formula  space group  functional  remark  formation energy per atom [eV per atom]  lab value
ScNaSSe  R3m  HSE06 hybrid DFT  -  -1.8  -
Ca2RhAgGa  Imm2  MACE-MPA-0 (machine-learned potential)  -  -0.5  -
Ga5InAs3Sb3  P3m1  HSE06 hybrid DFT  -  -0.3  -
Ag3In2Ge  P6/mmm  HSE06 hybrid DFT  -  0.2  -
AuPt  P63/mmc  HSE06 hybrid DFT  doubtful: it includes the strain energy of another functional's geometry  0.0  -
YLaRbKTeS3  Pm  r2SCAN meta-GGA  -  -2.1  -
FrRbK2OBr2  I4mm  HSE06 hybrid DFT  -  -1.5  -
IrRu3GeSi3  R3  DFT (PBEsol)  -  -0.6  -
ordered Sn0.3Ge0.1Si0.6  R3m  rev-vdW-DF2  -  0.2  -
Cd3Be2SeS4  Cm  r2SCAN meta-GGA  -  -0.9  -
PtCu3  I4/mmm  r2SCAN meta-GGA  -  -0.1  PtCu3 (Pm-3m): formation enthalpy = -43.2 kJ/mol
AgAlS2  R-3m  RPA@r²SCAN  -  -1.0  -